DFT results

Formula & Symmetry & Theory & Computed lowest direct bandgap [eV] & experiment \\
\hline
monoclinic K$_{2}$Te$_{2}$O$_{5}$ & No. 14 & hybrid DFT (HSE06) & 4.76 & - \\
trigonal MgSb$_{2}$O$_{6}$ & No. 162 & hybrid DFT (HSE06) & 4.31 & MgSb2O6 (P42/mnm): optical gap 4.05 eV (the middle of three measurements from 3.86 to 4.3 eV, at an unstated temperature) \\